DFT-HSE06 gives Ge2V2O7 (#15) an optical dielectric constant of 3.49, a refr. index of 1.87, a birefringence magnitude of 0.100, a below-bandgap Fresnel reflectance of 0.092 and an electronic part of the polarisability (α_el) of 15.2 Å³ per formula unit.

r2SCAN+U and HSE06 gives olivine-type CaMnGeO4 an optical dielectric constant of 3.12, a lattice contribution to the permittivity ε_latt of 5.38, a refr. index of 1.77, a birefringence magnitude of 0.094, a below-bandgap Fresnel reflectance of 0.077 and an electronic part of the polarisability (α_el) of 9.33 Å³ per formula unit.

r2SCAN+U and HSE06 gives BaBi3Fe3TiO12 (#146) an optical dielectric constant of 5.81, a lattice contribution to the permittivity ε_latt of 37.2, a refr. index of 2.41, a birefringence magnitude of 0.132, a below-bandgap Fresnel reflectance of 0.171 and an electronic part of the polarisability (α_el) of 37.4 Å³ per formula unit.

DFT-HSE06 predicts that CsC4O3SF9 (#4) has an optical dielectric constant of 2.02, a refr. index of 1.42, a birefringence magnitude of 0.011, a below-bandgap Fresnel reflectance of 0.030 and an electronic part of the polarisability (α_el) of 15.3 Å³ per formula unit.

DFT-r2SCAN predicts that Dy3SbO3 (#12) has an optical dielectric constant of 8.05, a lattice contribution to the permittivity ε_latt of 16.5, a refr. index of 2.84, a birefringence magnitude of 0.771, a below-bandgap Fresnel reflectance of 0.229 and an electronic part of the polarisability (α_el) of 21.6 Å³ per formula unit.

DFT-HSE06 predicts that CuMg14NiO16 (#123) has an optical dielectric constant of 3.26, a refr. index of 1.80, a birefringence magnitude of 0.042, a below-bandgap Fresnel reflectance of 0.082 and an electronic part of the polarisability (α_el) of 30.4 Å³ per formula unit.

DFT-HSE06 gives BaIn2(P2O7)2 (#15) an optical dielectric constant of 2.69, a refr. index of 1.64, a birefringence magnitude of 0.023, a below-bandgap Fresnel reflectance of 0.059 and an electronic part of the polarisability (α_el) of 24.3 Å³ per formula unit.

r2SCAN and r2SCAN+rVV10 gives Bi3InTe6 (R3m) an optical dielectric constant of 22.3, a lattice contribution to the permittivity ε_latt of 53.5, a refr. index of 4.73, a birefringence magnitude of 0.654, a below-bandgap Fresnel reflectance of 0.424 and an electronic part of the polarisability (α_el) of 71.2 Å³ per formula unit.

DFT-HSE06 gives AgC2N3 (#62) an optical dielectric constant of 3.43, a refr. index of 1.85, a birefringence magnitude of 0.559, a below-bandgap Fresnel reflectance of 0.089 and an electronic part of the polarisability (α_el) of 8.79 Å³ per formula unit.

r2SCAN and r2SCAN+rVV10 gives Ag2MgGeTe4 (I-42m) an optical dielectric constant of 10.2, a lattice contribution to the permittivity ε_latt of 1.95, a refr. index of 3.20, a birefringence magnitude of 0.208, a below-bandgap Fresnel reflectance of 0.274 and an electronic part of the polarisability (α_el) of 45.3 Å³ per formula unit.

DFT-HSE06 predicts that Tl2Zn(H2P2O7)2·2H2O (P-1) has an optical dielectric constant of 2.58, a refr. index of 1.61, a birefringence magnitude of 0.034, a below-bandgap Fresnel reflectance of 0.054 and an electronic part of the polarisability (α_el) of 30.4 Å³ per formula unit.

DFT-HSE06 gives Ho2O2Se (#164) an optical dielectric constant of 4.93, a refr. index of 2.22, a birefringence magnitude of 0.008, a below-bandgap Fresnel reflectance of 0.144 and an electronic part of the polarisability (α_el) of 11.4 Å³ per formula unit.

DFT-r2SCAN predicts that CaSc2TiO6 (#146) has an optical dielectric constant of 4.49, a lattice contribution to the permittivity ε_latt of 16.5, a refr. index of 2.12, a birefringence magnitude of 0.075, a below-bandgap Fresnel reflectance of 0.129 and an electronic part of the polarisability (α_el) of 15.2 Å³ per formula unit.

DFT-HSE06 gives δ-BiB3O6 an optical dielectric constant of 4.01, a refr. index of 2.00, a birefringence magnitude of 0.055, a below-bandgap Fresnel reflectance of 0.111 and an electronic part of the polarisability (α_el) of 10.6 Å³ per formula unit. Experimentally, BiB3O6 (C2) has a refractive index of 1.8111 (at 589 nm, middle principal value). Experimentally, BiB3O6 (monoclinic, C2) has an electronic permittivity of 2.9 (single crystal, along b, 300 K, polarized IR reflectivity).

DFT-HSE06 predicts that weberite-type Ba2U2O7 has an optical dielectric constant of 3.95, a refr. index of 1.99, a birefringence magnitude of 0.008, a below-bandgap Fresnel reflectance of 0.109 and an electronic part of the polarisability (α_el) of 22.6 Å³ per formula unit.

DFT-r2SCAN gives Sr6CaSn(BO3)6 (#148) an optical dielectric constant of 3.01, a lattice contribution to the permittivity ε_latt of 7.70, a refr. index of 1.73, a birefringence magnitude of 0.009, a below-bandgap Fresnel reflectance of 0.072 and an electronic part of the polarisability (α_el) of 38.5 Å³ per formula unit.

r2SCAN+U and PBEsol+U predicts that triclinic BiNiO3 has an optical dielectric constant of 8.72, a lattice contribution to the permittivity ε_latt of 17.2, a refr. index of 2.95, a birefringence magnitude of 0.241, a below-bandgap Fresnel reflectance of 0.244 and an electronic part of the polarisability (α_el) of 10.2 Å³ per formula unit.

DFT-r2SCAN predicts that Ba2DyBiO6 (Fm-3m) (remark: has imaginary modes) has an optical dielectric constant of 4.37, a refr. index of 2.09, a birefringence magnitude of 0.000, a below-bandgap Fresnel reflectance of 0.125, an electronic part of the polarisability (α_el) of 20.1 Å³ per formula unit and a max. polar LO freq. of 672 cm⁻¹.

r2SCAN+U and HSE06 predicts that MgZnNiF6 (#163) has an optical dielectric constant of 2.25, a lattice contribution to the permittivity ε_latt of 3.59, a refr. index of 1.50, a birefringence magnitude of 0.018, a below-bandgap Fresnel reflectance of 0.040 and an electronic part of the polarisability (α_el) of 6.90 Å³ per formula unit.

DFT-HSE06 predicts that NaCu3Te2 (R-3m) has an optical dielectric constant of 8.74, a refr. index of 2.96, a birefringence magnitude of 0.456, a below-bandgap Fresnel reflectance of 0.245 and an electronic part of the polarisability (α_el) of 21.3 Å³ per formula unit.

DFT-r2SCAN gives CuBS2 (I-42d) an optical dielectric constant of 7.79, a lattice contribution to the permittivity ε_latt of 1.28, a refr. index of 2.79, a birefringence magnitude of 0.048, a below-bandgap Fresnel reflectance of 0.223 and an electronic part of the polarisability (α_el) of 9.31 Å³ per formula unit.

DFT-HSE06 gives Mn3Cr3O8 (#12) an optical dielectric constant of 4.65, a refr. index of 2.16, a birefringence magnitude of 0.089, a below-bandgap Fresnel reflectance of 0.134 and an electronic part of the polarisability (α_el) of 19.9 Å³ per formula unit.

DFT-HSE06 gives Ba3SrSi8O8N8 (#1) an optical dielectric constant of 3.34, a refr. index of 1.83, a birefringence magnitude of 0.060, a below-bandgap Fresnel reflectance of 0.086 and an electronic part of the polarisability (α_el) of 39.6 Å³ per formula unit.

PBEsol+U gives BaFeF4 (#36) an optical dielectric constant of 2.61, a lattice contribution to the permittivity ε_latt of 9.06, a refr. index of 1.62, a birefringence magnitude of 0.048, a below-bandgap Fresnel reflectance of 0.055 and an electronic part of the polarisability (α_el) of 7.53 Å³ per formula unit.